Calculated properties

| crystal | space group | system | experiment | functional | remark | result |
|---|---|---|---|---|---|---|
| TaWRu₂ | Pmmm | - | - | PET-OMat-S (machine-learned potential) | - | GH 74.96 GPa; Young's modulus (Voigt–Reuss–Hill average) 205.5 GPa |
| Ga2PAs | Cm | on the lattice of In2PAs | - | GGA-PBE | doubtful | GH 28.97 GPa; Young's modulus (Voigt–Reuss–Hill average) 55.92 GPa; ν (Hill average) -0.035; polycrystalline P-wave velocity 3.924 km/s; vt (polycrystal) 2.821 km/s; Debye temperature derived from elastic moduli 299.2 K |
| HfZrCN | P2/m | 25% unlike-species pairs, P2/m ordering | - | SevenNet-l3i5 (machine-learned potential) | - | GH 132.9 GPa; Young's modulus (Voigt–Reuss–Hill average) 335.0 GPa; ν (Hill average) 0.260; polycrystalline P-wave velocity 6.444 km/s; vt (polycrystal) 3.669 km/s; Debye temperature derived from elastic moduli 524.1 K |
| CuCl (copper(I) chloride) | F-43m | with the lattice vectors of CuBr | unstrained CuCl (F-43m): shear modulus = 8.9 GPa, Young's modulus = 24.8 GPa, C11 = 45.4 GPa (single crystal, 300 K); unstrained CuCl (nantokite, F-43m): C44 = 13.6 GPa; unstrained CuCl (sphalerite, F-43m): C12 = 36.2 GPa (300 K) | GFN1-xTB (tight binding) | - | GH 16.76 GPa; Young's modulus (Voigt–Reuss–Hill average) 42.03 GPa; elastic modulus C11 43.28 GPa; elastic modulus C12 21.06 GPa; elastic modulus C44 22.08 GPa |
| ScGa2N3 | P3m1 | - | - | PET-OMat-S (machine-learned potential) | - | GH 68.65 GPa; Young's modulus (Voigt–Reuss–Hill average) 178.5 GPa; elastic modulus C11 270.0 GPa; elastic modulus C12 92.39 GPa; elastic modulus C13 77.82 GPa; elastic modulus C33 304.0 GPa |
| CaZn2PSb | Pmmm | - | - | PET-MAD-S 1.6 (machine-learned potential) | - | GH 26.95 GPa; Young's modulus (Voigt–Reuss–Hill average) 69.73 GPa; ν (Hill average) 0.294; polycrystalline P-wave velocity 4.414 km/s; vt (polycrystal) 2.385 km/s; Debye temperature derived from elastic moduli 280.0 K |
| PtAl₇ | Cmmm | - | - | EAM (force field) | - | GH 40.95 GPa; Young's modulus (Voigt–Reuss–Hill average) 106.1 GPa |
| cubic lead titanate | Pm-3m | - | C11 = 234 GPa (cubic paraelectric, 783 K), C44 = 62 GPa (cubic paraelectric, 783 K); PbTiO3 (P4mm): Young's modulus = 81 GPa (298 K) | GGA-PBE | - | GH 91.02 GPa; Young's modulus (Voigt–Reuss–Hill average) 232.2 GPa; elastic modulus C11 282.5 GPa; elastic modulus C12 117.5 GPa; elastic modulus C44 97.16 GPa |
| TlAlPAs | R3m | - | - | PET-OMat-S (machine-learned potential) | - | GH 29.24 GPa; Young's modulus (Voigt–Reuss–Hill average) 74.69 GPa; elastic modulus C11 98.14 GPa; elastic modulus C12 35.04 GPa; elastic modulus C13 30.93 GPa; elastic modulus C33 113.7 GPa |
| GaAl₂P₂As | Imm2 | - | - | GGA-PBEsol | - | GH 45.26 GPa; Young's modulus (Voigt–Reuss–Hill average) 114.5 GPa |
| HfTi₃C₃N | R3m | - | - | GFN1-xTB (tight binding) | - | GH 126.4 GPa; Young's modulus (Voigt–Reuss–Hill average) 320.7 GPa; elastic modulus C11 408.8 GPa; elastic modulus C12 148.1 GPa; elastic modulus C13 141.9 GPa; elastic modulus C33 396.0 GPa |
| Ag₂H₆SeSO₁₀ | P1 | - | - | MACE-MPA-0 (machine-learned potential) | - | GH 6.02 GPa; Young's modulus (Voigt–Reuss–Hill average) 16.57 GPa; ν (Hill average) 0.377; polycrystalline P-wave velocity 3.069 km/s; vt (polycrystal) 1.364 km/s; Debye temperature derived from elastic moduli 196.7 K |
| body-centered cubic palladium | - | - | Pd (Fm-3m): shear modulus = 44.1 GPa (polycrystal, 293 K), Young's modulus = 124 GPa (298 K) | EAM (force field) | doubtful: the cell is unstable against strain in DFT | GH 24.38 GPa; Young's modulus (Voigt–Reuss–Hill average) 70.22 GPa |
| InAlAsSb | Pmm2 | with the lattice vectors of InAlPSb | - | GGA-PBE | - | GH 27.32 GPa; Young's modulus (Voigt–Reuss–Hill average) 71.69 GPa |
| MnFe₂Co | Pmmm | - | - | MEAM (force field) | - | GH 72.04 GPa; Young's modulus (Voigt–Reuss–Hill average) 191.3 GPa; ν (Hill average) 0.328; polycrystalline P-wave velocity 5.904 km/s; vt (polycrystal) 2.987 km/s; Debye temperature derived from elastic moduli 440.4 K |
| CaPbPt₃O₈ | R3m | - | - | SevenNet-0 (machine-learned potential) | - | GH 37.89 GPa; Young's modulus (Voigt–Reuss–Hill average) 102.6 GPa; elastic modulus C11 187.3 GPa; elastic modulus C12 107.2 GPa; elastic modulus C13 83.82 GPa; elastic modulus C33 144.4 GPa |
| ordered Sc₀.₈In₀.₂N | Immm | - | - | PET-OMat-S+D3(BJ) (machine-learned potential) | - | GH 138.3 GPa; Young's modulus (Voigt–Reuss–Hill average) 337.1 GPa |
| Ba₁₀InAl₁₀Sb | Pmm2 | - | - | MACE-MPA-0 (machine-learned potential) | - | GH 18.13 GPa; Young's modulus (Voigt–Reuss–Hill average) 45.33 GPa; ν (Hill average) 0.250; polycrystalline P-wave velocity 3.532 km/s; vt (polycrystal) 2.040 km/s; Debye temperature derived from elastic moduli 211.2 K |
| Mg₃SSe₂ | I-4m2 | - | - | MACE-MPA-0 (machine-learned potential) | - | GH 18.25 GPa; Young's modulus (Voigt–Reuss–Hill average) 48.92 GPa; elastic modulus C11 81.54 GPa; elastic modulus C12 27.92 GPa; elastic modulus C13 43.84 GPa; elastic modulus C33 64.62 GPa |
| Ga4P3As | Cm | - | - | GFN1-xTB (tight binding) | - | GH 35.75 GPa; Young's modulus (Voigt–Reuss–Hill average) 90.91 GPa |
| LuSH | P4/nmm | - | - | SevenNet-0 (machine-learned potential) | - | GH 41.33 GPa; Young's modulus (Voigt–Reuss–Hill average) 107.5 GPa; elastic modulus C11 173.4 GPa; elastic modulus C12 71.72 GPa; elastic modulus C13 60.64 GPa; elastic modulus C33 103.8 GPa |
| löllingite-type ruthenium diarsenide | - | - | - | GGA-PBE | - | GH 106.3 GPa; Young's modulus (Voigt–Reuss–Hill average) 258.1 GPa; ν (Hill average) 0.214; polycrystalline P-wave velocity 6.007 km/s; vt (polycrystal) 3.624 km/s |
| Sc₆Al₂CN | Fm-3m | - | - | PET-OMat-S (machine-learned potential) | - | GH 84.92 GPa; Young's modulus (Voigt–Reuss–Hill average) 199.0 GPa; elastic modulus C11 217.4 GPa; elastic modulus C12 42.90 GPa; elastic modulus C44 83.39 GPa |
| Y₃AlO₆ | R3 | - | - | SevenNet-l3i5+D3(BJ) (machine-learned potential) | - | GH 65.49 GPa; Young's modulus (Voigt–Reuss–Hill average) 170.8 GPa; elastic modulus C11 282.1 GPa; elastic modulus C12 142.8 GPa; elastic modulus C13 92.88 GPa; elastic modulus C33 163.1 GPa |